Simulation summary

Crystal  Symmetry  System  Functional  Result  experimental value
Ca5Ni2Sb  I4/mcm  -  r²SCAN  formation energy per atom -0.41 eV atom⁻¹  -
YBiO₃  R3c  -  HSE06  calculated direct band gap 4.52 eV; calculated fundamental gap including spin–orbit effects 3.85 eV  YBiO3 (defective fluorite-type cubic, Fm-3m): smallest direct gap 3.6 eV (film, spectroscopic ellipsometry and optical transmission)
ZnBe₃Te₄  P4̄3m  -  r²SCAN  mass per unit volume 5.19 g/cm3; energy relative to the most stable decomposition products 17 meV atom⁻¹; atomization energy per atom 3.22 eV atom⁻¹  -
BaZnBe₂O₄  P6̄2c  -  r²SCAN  mass per unit volume 4.90 g/cm3; energy relative to the most stable decomposition products 41 meV atom⁻¹; atomization energy per atom 5.39 eV atom⁻¹  -
Ni₆SiAs  P4/mmm  (111) surface, no spin  r²SCAN  surface formation energy 1.85 J/m²  -
Hf₂Bi  C2/m  -  r2SCAN, intrinsic part, bands filled at 300 K  r2SCAN spin Hall conductivity with spin polarization parallel to the spin current 307 ħ/e S/cm; r2SCAN SHC -382 ħ/e S/cm  -
CdZn₂Te₃  Cc  (101) surface  r2SCAN+rVV10  surface formation energy 0.41 J/m²  -
BiClF₈  P1̄  -  BSE on r2SCAN  linear dichroism in F K-edge XAS 5.78 Mb; redshift of the first fluorine K-edge peak from the conduction band onset by the Bethe-Salpeter equation 3.8 eV  -
WRh₂Zn  P4/mmm  -  r²SCAN  degree of current spin polarization (negative when minority-spin dominated) 0.00 %; smallest unscreened plasma frequency for any polarisation direction 6.18 eV; largest principal value of the plasma frequency tensor 6.64 eV; ρ × λ 8.1 10⁻¹⁶ Ω m²; (ρλ)_min (best transport axis) 7.6 10⁻¹⁶ Ω m²; ρ × λ (worst-case axis) 9.5 10⁻¹⁶ Ω m²  -
Sc2TiO5  Cmcm  -  HSE06  calculated band gap 4.93 eV  -
chalcopyrite LiGaTe2  I-42d  -  r²SCAN  mass per unit volume 4.59 g/cm3; energy relative to the most stable decomposition products -30 meV atom⁻¹; atomization energy per atom 2.98 eV atom⁻¹  -
lead bismuth oxyiodide (PbBiO₂I)  I4mm  -  r2SCAN with spin-orbit coupling  r²SCAN spin-splitting energy ΔE at the VBM 23 meV; conduction-band-edge spin splitting calculated with r²SCAN 414 meV; coefficient of the k-linear term in the conduction-band-edge spin splitting calculated with r2SCAN 1.96 eV Å; proportion of Rashba-type spin texture at the CB edge calculated with r²SCAN 100 %; r²SCAN single-axis weight of the spin polarisation at the bottom of the conduction band 50 %  -